{"compound": "MgHgS2", "space_group": "P3m1", "method": "DFT (PBEsol)", "remark": "without LO-TO splitting", "highest-frequency Γ mode without LO–TO splitting [cm-1]": 351}
{"compound": "Au2In3Sn intermetallic", "space_group": "P-4m2, tetragonal", "method": "hybrid DFT (HSE06)", "remark": "without LO-TO splitting", "highest-frequency Γ mode without LO–TO splitting [cm-1]": 143}
{"compound": "AsCa2Mg2P3Sr2", "space_group": "Cm, monoclinic", "system": "+1.5% shear strain between [001] and [010]", "method": "DFT (PBEsol)", "remark": "without LO-TO splitting", "highest-frequency Γ mode without LO–TO splitting [cm-1]": 346}
{"compound": "BeZn3S4 (beryllium zinc sulfide)", "space_group": "P-4m2, tetragonal", "method": "DFT (PBEsol)", "remark": "without LO-TO splitting", "highest-frequency Γ mode without LO–TO splitting [cm-1]": 562}
{"compound": "CrGe2 (chromium germanide)", "space_group": "P6_222, hexagonal", "system": "on the lattice of CrSi2", "method": "DFT (r2SCAN)", "remark": "without LO-TO splitting", "highest-frequency Γ mode without LO–TO splitting [cm-1]": 377}
{"compound": "HfNb2Au intermetallic", "space_group": "P4/mmm, tetragonal", "method": "HISS", "remark": "without LO-TO splitting", "highest-frequency Γ mode without LO–TO splitting [cm-1]": 171}
{"compound": "zincblende BN", "system": "-1.2% uniaxial strain along [001]", "method": "DFT (PBEsol)", "remark": "without LO-TO splitting", "highest-frequency Γ mode without LO–TO splitting [cm-1]": 1066, "experiment": "unstrained BN (zinc blende, F-43m): highest zone-centre phonon = 1055 cm⁻¹ (UV Raman)"}
{"compound": "3R-MoS2", "space_group": "R3m, rhombohedral", "system": "at 2 GPa", "method": "optPBE-vdW", "remark": "without LO-TO splitting", "highest-frequency Γ mode without LO–TO splitting [cm-1]": 452, "experiment": "MoS2 (P63/mmc) at ambient pressure: highest zone-centre phonon = 470 cm⁻¹ (300 K, infrared reflectivity)"}
{"compound": "CaY2InN (calcium yttrium indium nitride)", "space_group": "P4/mmm, tetragonal", "method": "SevenNet-0 (machine-learned potential)", "remark": "without LO-TO splitting", "highest-frequency Γ mode without LO–TO splitting [cm-1]": 276}
{"compound": "BaMg2Ag2 intermetallic", "space_group": "I4/mmm, tetragonal", "method": "DFT (r2SCAN)", "remark": "without LO-TO splitting", "highest-frequency Γ mode without LO–TO splitting [cm-1]": 227}
{"compound": "Ga6SSe5", "space_group": "P3m1, trigonal", "method": "DFT (LDA)", "remark": "without LO-TO splitting", "highest-frequency Γ mode without LO–TO splitting [cm-1]": 337}
{"compound": "TiZr2", "space_group": "P6/mmm", "method": "SOGGA", "remark": "without LO-TO splitting", "highest-frequency Γ mode without LO–TO splitting [cm-1]": 179}